DFT (r2SCAN) gives Ni4FeS4 [I-42m, No. 121] a formation energy of -0.41 eV atom⁻¹. r2SCAN+rVV10 predicts that Sr2MgTeO6 [C2/m] has a formation energy of -2.64 eV atom⁻¹. r2SCAN+rVV10 predicts that Ca3EuO4 [P4/mmm] has a formation energy of -3.21 eV atom⁻¹. r2SCAN+rVV10 gives B6P [R-3m, No. 166] a formation energy of -0.33 eV atom⁻¹. When it is measured, the formation enthalpy is -129.7 kJ/mol (298 K, from white phosphorus; uncertainty up to 25 kcal/mol; assumed Debye temperature used, vapour equilibrium). DFT (r2SCAN) gives Hf3Zn11 [Cmmm, No. 65] a formation energy of -0.19 eV atom⁻¹. DFT (r2SCAN) predicts that YIn2Sn [P4/mmm, No. 123] has a formation energy of -0.50 eV atom⁻¹. DFT (r2SCAN) gives Gd2HgS4 [I-42d, No. 122] a formation energy of -1.69 eV atom⁻¹. DFT (PBEsol) predicts that Hf4SnC3 [P63/mmc] has a formation energy of -0.94 eV atom⁻¹. DFT (r2SCAN) gives Pd5Sn2 [Ibam] a formation energy of -0.49 eV atom⁻¹. DFT (r2SCAN) gives CaSc2Rh4Ge3 [P-4m2, No. 115] a formation energy of -0.68 eV atom⁻¹. DFT (r2SCAN) gives Bi12NiO20 [I23] a formation energy of -1.23 eV atom⁻¹. DFT (r2SCAN) predicts that CuGaSeS [I2_12_12_1, No. 24] has a formation energy of -0.64 eV atom⁻¹. DFT (r2SCAN) gives AuGe32Si31 [P-43m, No. 215] a formation energy of 0.04 eV atom⁻¹. r2SCAN+rVV10 gives orthorhombic perovskite BiInO3 [Pna2_1, No. 33] a formation energy of -1.61 eV atom⁻¹. r2SCAN+U gives Ba7LuCu24O32 [Fmmm, No. 69] a formation energy of -1.37 eV atom⁻¹. r2SCAN+rVV10 predicts that Zr8O2N [P-3m1] has a formation energy of -1.42 eV atom⁻¹. r2SCAN+rVV10 gives MgGa5 [P6/mmm, No. 191] a formation energy of 0.14 eV atom⁻¹. r2SCAN+rVV10 predicts that Ag4SnTe5 [I-4, No. 82] has a formation energy of -0.05 eV atom⁻¹. r2SCAN+U predicts that Zn2CoTeO6 [R3, No. 146] has a formation energy of -1.45 eV atom⁻¹. DFT (PBEsol) gives Na2CuAs [Cmcm, No. 63] a formation energy of -0.34 eV atom⁻¹. DFT (r2SCAN) gives Ca3La2Ag3SbF18 [P3, No. 143] a formation energy of -3.35 eV atom⁻¹. DFT (r2SCAN) predicts that Cu2NiO3 [Pmmn, No. 59] has a formation energy of -0.86 eV atom⁻¹. DFT (r2SCAN) gives Mg7Al22O40 [Cm, No. 8] a formation energy of -3.23 eV atom⁻¹. DFT (r2SCAN) gives CsCl-type ScPd a formation energy of -0.91 eV atom⁻¹. In experiments on it, the formation enthalpy is -178.6 kJ/mol (powder, direct synthesis calorimetry).